Computed values

* Cl$_{4}$CuIn$_{2}$ (C2/m, #12): rVV10 (remark: without LO-TO splitting) highest zone-center phonon 342 cm-1
* CoSi$_{2}$Zr$_{2}$ (C2/m, #12), +0.8% axial strain in the [010] direction: PET-MAD-S 1.6 (machine-learned potential) (remark: without LO-TO splitting) highest zone-center phonon 406 cm-1
* CdHgZn2Se4 (Cm): Stillinger-Weber (force field) (remark: without LO-TO splitting) highest zone-center phonon 315 cm-1
* CdZn5Se6 (P-4m2): DFT (r2SCAN) (remark: without LO-TO splitting) highest zone-center phonon 239 cm-1
* alarsite (aluminum orthoarsenate): PET-OMat-S (machine-learned potential) (remark: without LO-TO splitting) highest zone-center phonon 988 cm-1
* Co$_{3}$CuW$_{2}$ (R-3m, #166), lattice fixed to that of Nb$_{2}$Co$_{3}$Cu: SevenNet-l3i5 (machine-learned potential) (remark: without LO-TO splitting) highest zone-center phonon 335 cm-1
* 1T-platinum(IV) selenide (P-3m1, #164), +1.5% uniaxial deformation along [11-20], cell otherwise fixed: rVV10 (remark: without LO-TO splitting) highest zone-center phonon 204 cm-1
* Au$_{2}$NbV (P4/mmm, #123), +0.75% (110) biaxial strain: DFT (PBEsol) (remark: without LO-TO splitting) highest zone-center phonon 213 cm-1
* 1T-HfSe2 (P-3m1), -1.5% uniaxial strain along [11-20]: rev-vdW-DF2 (remark: without LO-TO splitting) highest zone-center phonon 218 cm-1
* AgI$_{6}$InNaY (R3, #146), -1% (0001) biaxial strain: DFT (PBEsol) (remark: without LO-TO splitting) highest zone-center phonon 162 cm-1
* cubic Hf3N4 (I-43d): DFT (r2SCAN) (remark: without LO-TO splitting) highest zone-center phonon 711 cm-1
* CuO (P42/mmc), +4.5% biaxial strain in the (100) plane: vdW-DF-cx (remark: without LO-TO splitting) highest zone-center phonon 467 cm-1 [experiment: unstrained CuO (monoclinic (tenorite), C2/c): highest zone-centre phonon = 625 cm⁻¹ (powder, 300 K, Raman spectroscopy)]
* NaLaTi$_{2}$O$_{6}$ (sodium lanthanum titanate) (R3, #146): DFT (PBEsol) (remark: without LO-TO splitting) highest zone-center phonon 818 cm-1
* S$_{2}$Se$_{2}$TiW (P-6m2, #187), lattice fixed to that of WNbS$_{2}$Se$_{2}$: optB88-vdW (remark: without LO-TO splitting) highest zone-center phonon 400 cm-1
* HgO$_{3}$Zn$_{2}$ (R-3m, #166): SevenNet-0 (machine-learned potential) (remark: without LO-TO splitting) highest zone-center phonon 632 cm-1
* fluorite-type AuIn$_{2}$: DFT (LDA) (remark: without LO-TO splitting) highest zone-center phonon 139 cm-1